Computed values

## 2H-MoTe$_{2}$, +1.5% biaxial strain in (11$\bar{2}$0), no Poisson relaxation
vdW-DF3-opt2 results
calculated energy gap: 0.7 eV
experimental value: unstrained MoTe2 (2H (alpha), P63/mmc): band gap = 0.96 eV (77 K, scanning tunneling spectroscopy)